First-principles data

O3-type KCrO2 by r2SCAN+U -> volume per atom 12.0 Å³ per atom [experimental value: volume 11.97 Å³/atom (diffraction)]
tantalum aluminum carbide Ta3Al2C [P4132, #213], (110) face by r2SCAN meta-GGA (remark: on (110), next to Ta) -> dissociation barrier of adsorbed NH3 (r2SCAN) 0.69 eV, E_FS(NH3 dissociation, adjacent fragments, r²SCAN) -2.84 eV, E_TS(NH3 dissociation, r²SCAN) -0.764 eV